{"formula": "AgF₆Se", "sg": "Fm3̄m", "xc": "DFT (r2SCAN)", "density [g/cm3]": 3.506, "mean nearest-neighbor separation [angstrom]": 1.916, "a [angstrom]": 8.291, "mean bond length between the Se site and its 6 nearest neighbours [angstrom]": 1.864}
{"formula": "LaMo₂N₆Y", "sg": "Amm2", "case": "-0.75% biaxial strain parallel to (010)", "xc": "DFT (PBEsol)", "lowest zone-center optical phonon frequency (negative if imaginary) [1/cm]": 85.26}
{"formula": "AlRuSc₂", "sg": "Fm3̄m", "xc": "DFT (r2SCAN)", "bulk modulus [GPa]": 118}
{"formula": "Br₆LaRb₃", "sg": "C2/m", "case": "cell parameters taken from Rb₃LaCl₆", "xc": "DFT (r2SCAN)", "remark": "without LO-TO splitting", "maximum zone-center phonon frequency (no LO-TO splitting) [1/cm]": 195}
{"formula": "Cu5SbTe2", "sg": "I4/mmm", "xc": "DFT (LDA)", "cell volume per atom [Å^3/atom]": 18}
{"formula": "EuNi₂Si₂", "sg": "I4/mmm", "xc": "DFT (r2SCAN)", "cell volume per atom [Å^3/atom]": 16}
{"formula": "CoV", "sg": "P2₁/m", "xc": "revTPSS", "theoretical band gap [eV]": 0.0}
{"formula": "Cd₂HgMg₂S₆Zn", "sg": "Cm", "xc": "SevenNet-0 (machine-learned potential)", "bulk modulus [GPa]": 53}
{"formula": "CaO₆Pb₂Pt", "sg": "Cmmm", "case": "at 7.5 gigapascals", "xc": "PET-OMat-S (machine-learned potential)", "cell volume per atom [Å^3/atom]": 14}
{"formula": "yttrium orthoaluminate", "sg": "R3̄c", "case": "+1.2% biaxial strain parallel to (0001)", "xc": "hybrid DFT (HSE06)", "cell volume per atom [Å^3/atom]": 10, "measured": "unstrained YAlO3 (P63/mmc): volume 12.34 Å³/atom (diffraction)"}
{"formula": "CdNiRhTl", "sg": "F4̄3m", "xc": "MACE-MPA-0 (machine-learned potential)", "remark": "without LO-TO splitting", "maximum zone-center phonon frequency (no LO-TO splitting) [1/cm]": 157}
{"formula": "Cl₂F₄Rb₂Ti", "sg": "C2/m", "xc": "TM", "remark": "doubtful", "orientationally averaged effective hole mass (harmonic average) [m_0]": 3.513}